When Ba2ZnAs2 (Ibam) is calculated with an optimally tuned hybrid (PBE-based), the tuned short-range exact-exchange admixture is 24.8 % and the WF spread Ω for the orbital used to tune the hybrid is 4.38 Å².
We ran r2SCAN meta-GGA on interstitial Cu in WC-type NbN (P-6m2) and found that its E_bind (single Cu interstitial) is -6.81 eV, its change in cell volume induced by one extra copper atom is 13.9 Å³ and its difference in total cell magnetic moment (with minus without one interstitial Cu atom) is 0.00 μB.
When Ga₂Ag₂Te₃S (C2) is calculated with r2SCAN meta-GGA, the electronic dielectric permittivity ε_el (r2SCAN meta-GGA) is 8.99.
We ran r2SCAN meta-GGA on the (111) surface of CuPSe (Pnma) and found that its surface energy γ is 0.5 J m-2.
We ran r2SCAN+rVV10 on the (001) surface of SrIBr (Pnma) and found that its surface energy γ is 0.4 J m-2.
We ran r2SCAN meta-GGA on MoLaO₄ (C2/c) and found that its density ρ is 6.01 g/cm^3, its formation energy with respect to competing phases is 33 meV/atom and its cohesive energy is 6.37 eV/atom.
We ran HSE06 hybrid DFT on MnCdI₄ (C2/m) and found that its calculated minimum direct energy gap is 3.26 eV.
We ran r2SCAN meta-GGA on HgCu₂SiSeS₃ (Cm) and found that its average volume per atom is 20 Å^3/atom.
We ran r2SCAN meta-GGA on L12 Cu3Al (Pm-3m) and found that its net magnetic moment μ is 0.0 μ_B/atom.
When CuBa (R-3m) is calculated with r2SCAN+rVV10, the calculated energy band gap is 0.0 eV.
We ran derived from a search for surface states (r2SCAN) on AlZnAsSe (Pmn2₁) and found that its semilocal E_g(surface)/E_g(bulk) is 99 %.
We ran r2SCAN meta-GGA on Si₂Se (P2/c) and found that its formation energy per atom is -0.1 eV/atom.
We ran RPBE on the (210) surface of TaSi (Pnma) and found that its adsorption energy of CO calculated with the RPBE functional is -1.258 eV.
We ran r2SCAN meta-GGA on the Al₃Ga₂ZnTa₂(113) surface (P-4m2) and found that its work function is 4.2 eV.
When Bi₃AsTe₆ (R3m) is calculated with the study of doping limits (r2SCAN+rVV10, against HSE06's band edges), the n-type Fermi-level pinning position below the conduction band edge is 0.12 eV and the p-type pinning level E_pin − E_VBM is 0.12 eV.
We ran G0W0@r2SCAN on SrPbGeO4 (P212121) and found that its one-shot GW band gap is 5.49 eV.
We ran r2SCAN meta-GGA on W₁₅Sc₁₆PdN₄₈ (P1) and found that its shear modulus is 71 GPa and its Young's modulus is 189 GPa.
When the V₅Si₃B(10-10) surface (P6₃/mcm) is calculated with r2SCAN meta-GGA, the work function is 4.7 eV.
Experiment gives Sr3Al2O6 (Pa-3) a formation enthalpy of -844.79 kcal/mol (298 K). When tristrontium aluminate (R-3) is calculated with r2SCAN+rVV10, the formation energy per atom is -3.2 eV/atom.
In experiments on CsLuCdTe3 (Cmcm), the density is 6.106 g/cm³ (orthorhombic, X-ray density). We ran r2SCAN meta-GGA on CsLuCdTe3 (Cmcm) and found that its density ρ is 5.92 g/cm^3, its formation energy with respect to competing phases is -9 meV/atom and its cohesive energy is 3.40 eV/atom.
We ran HSE06 hybrid DFT on Ge₄Te₃Se (R3m) and found that its calculated minimum direct energy gap is 0.49 eV and its calculated band gap with SOC is 0.43 eV.
When the (0001) surface of Ba4Ta2O9 (P63/m) is calculated with r2SCAN meta-GGA (remark: may be polar), the surface energy γ is 1.3 J m-2.
When AlCuSc (Imma) is calculated with r2SCAN meta-GGA, the density ρ is 4.64 g/cm^3, the formation energy with respect to competing phases is 36 meV/atom, the cohesive energy is 4.29 eV/atom and the density of states at the Fermi level is 0.77 per eV per atom.
When Sc₂Sr₂O₅ (C2/m) is calculated with r2SCAN meta-GGA, the formation energy per atom is -3.4 eV/atom.
When AlSc₂Si (Amm2) is calculated with r2SCAN meta-GGA, the net magnetic moment μ is 0.0 μ_B/atom.
When SrMg7Hg8O16 (C2/m) is calculated with B3LYP, the net magnetic moment μ is 0.0 μ_B/atom.
Experimentally, AuAl2 (Fm-3m) has a volume of 18.00 Å³/atom (diffraction). We ran r2SCAN meta-GGA on purple plague (AuAl2) (Fm-3m) and found that its average volume per atom is 18 Å^3/atom.
When Ta2Ge (Pnma) is calculated with DFT-LDA, the density ρ is 14.81 g/cm^3, the formation energy with respect to competing phases is 10 meV/atom and the density of states at the Fermi level is 0.37 per eV per atom.
When TeSeO₄ (Cc) is calculated with HSE06 hybrid DFT, the calculated minimum direct energy gap is 4.32 eV and the calculated band gap with SOC is 4.03 eV.
In experiments on Cr2TeO6 (P42/mnm), the volume is 10.35 Å³/atom (diffraction). When inverse trirutile Cr₂TeO₆ is calculated with r2SCAN+U, the average volume per atom is 10 Å^3/atom.
We ran r2SCAN meta-GGA on Ca2Rh5B4 (Fmmm) and found that its formation energy per atom is -0.7 eV/atom.
When NiC₈O₂N₆H₁₂S₂ (P2₁/c) is calculated with r2SCAN+rVV10, the formation energy per atom is -0.1 eV/atom.